BLYP run on geversite (PtSb₂) finished: incompressibility = 81 GPa
r2SCAN+U run on brownmillerite Ca₂Fe₂O₅ finished: unit-cell parameter a = 5.449 Å, lattice constant b = 14.689 Å, lattice parameter c = 5.593 Å [lab value: a = 5.39, b = 14.68, c = 5.64 Å (diffraction, on the paper's own axes)]
DFT-HSE06 run on orthorhombic AuLa (space group Pnma, orthorhombic) finished: cell volume per atom = 27.6 Å^3/atom
revPBE+D3 run on half-Heusler BiLuPt (space group F4̄3m, cubic) finished: unit-cell parameter a = 6.566 Å [lab value: a = 6.586 Å (295 K, powder X-ray diffraction refinement)]
HSE06+D3 run on calomel (ClHg) finished: calculated bandgap energy = 3.48 eV [lab value: band gap = 3.5 eV]
HSE06+D3 run on wurtz-stannite AgCd₂GaS₄ finished: E_f = -0.69 eV atom⁻¹
PBEsol+U, on the crystal relaxed again in that, with a U of 3.5 eV on Fe run on tetragonal CuFeS₂ (space group I4̄2d, tetragonal) (remark: the highest polar mode's) finished: ωTO(Γ) = 352 cm⁻¹
r2SCAN+D4 run on cubic spinel CdCr₂O₄ (remark: in its own antiferromagnetic order) finished: magnetic moment per atom = 0.00 μB/atom